Computed values

dilithium peroxide (space group P4_2/mnm, No. 136), Mg_Li, 1-in-16 replacement by DD-PBE0 → calculated widest gap near the Fermi level 5.275 eV, calculated gap between filled and empty levels 5.275 eV, net spin moment of the cell 1 μB, largest spin moment on one atom 0.481 μB; vs observed: undoped LiO (P63/mmc): optical gap = 3.0 eV (powder, 295 K, UV/Vis diffuse reflectance)
CuIrGeS4 (space group Imma, No. 74), Ir_Ge[0], calculated in a cell of 28 atoms by hybrid DFT (HSE06) → calculated widest gap near the Fermi level 1.479 eV, calculated gap between filled and empty levels 0.000 eV
HfCrFeAl (space group F-43m), Zn substituting for Fe, 1 in 8 by DFT (r2SCAN) → calculated widest gap near the Fermi level 0.273 eV, calculated gap between filled and empty levels 0.000 eV
NaBS2 (space group R-3c), Sb substituting for S (2-fold site), 1 in 24 by hybrid DFT (HSE06) → calculated widest gap near the Fermi level 1.731 eV, calculated gap between filled and empty levels 1.495 eV, net spin moment of the cell 1 μB, largest spin moment on one atom 0.193 μB
ordered In0.5Ga0.5S0.125Se0.875 (space group P1, No. 1), Se_i[0], calculated in a cell of 32 atoms by HSE06+D3(BJ) → calculated widest gap near the Fermi level 1.261 eV, calculated gap between filled and empty levels 1.261 eV
chalcopyrite CuBSe2 (space group I-42d) by RS-DDH → calculated widest gap near the Fermi level 2.289 eV, calculated gap between filled and empty levels 2.289 eV
monoclinic distrontium silicate, Nb_Si, 1-in-4 replacement by r²SCAN+rVV10 → calculated widest gap near the Fermi level 2.986 eV, calculated gap between filled and empty levels 1.248 eV
Rb2PuCl6 (space group P-3m1), Bi substituting for Pu, 25% Bi by B3LYP → calculated widest gap near the Fermi level 1.587 eV, net spin moment of the cell 11 μB, largest spin moment on one atom 4.211 μB
α-PbO2-type stannic oxide (space group Pbcn, No. 60) by r²SCAN+rVV10 → calculated widest gap near the Fermi level 2.078 eV, calculated gap between filled and empty levels 2.078 eV; vs observed: SnO2 (Pbcn): band gap = 3.74 eV (film, optical transmission)
ordered BiOCl0.5Br0.5 (space group P4mm, No. 99), Pb_Bi (site 2 of 2), 1-in-8 replacement by PBE0 (remark: doubtful: a hybrid seldom loses a moment, so this one has probably kept a false state from its start) → calculated widest gap near the Fermi level 2.761 eV, calculated gap between filled and empty levels 0.000 eV, net spin moment of the cell 0.000 μB, largest spin moment on one atom 0.000 μB
ordered Sn0.1875Si0.8125 (space group Cm, No. 8) by HISS → calculated widest gap near the Fermi level 0.658 eV, calculated gap between filled and empty levels 0.658 eV
Rb2MgFeH6 (space group P-3m1, No. 164), Fe_i[0], calculated in a cell of 60 atoms by hybrid DFT (HSE06) → calculated widest gap near the Fermi level 1.457 eV, calculated gap between filled and empty levels 0.587 eV, net spin moment of the cell 4 μB, largest spin moment on one atom 2.559 μB
Ga4Al3N7 (space group Cm, No. 8), v_N[0] (site 5 of 7), calculated in a cell of 28 atoms by DFT-PBEsol → calculated widest gap near the Fermi level 2.085 eV, calculated gap between filled and empty levels 0.000 eV
ScAg2CoF7 (space group Imma), Ca substituting for Sc, 1 in 4 by hybrid DFT (HSE06) (remark: not the ground state) → calculated widest gap near the Fermi level 2.881 eV, net spin moment of the cell 13 μB, largest spin moment on one atom 2.946 μB
nickel(II) tungstate (space group C2/m, No. 12), Sb_Ni (site 2 of 2), 1-in-4 replacement by CAM-B3LYP → calculated widest gap near the Fermi level 2.934 eV, calculated gap between filled and empty levels 0.000 eV, net spin moment of the cell 5 μB, largest spin moment on one atom 1.753 μB; vs observed: undoped NiWO4 (wolframite, P2/c): band gap = 2.97 eV
Ag2ZnSiTe4 (space group I-42m, No. 121) by hybrid DFT (HSE06) → calculated widest gap near the Fermi level 1.030 eV, calculated gap between filled and empty levels 1.030 eV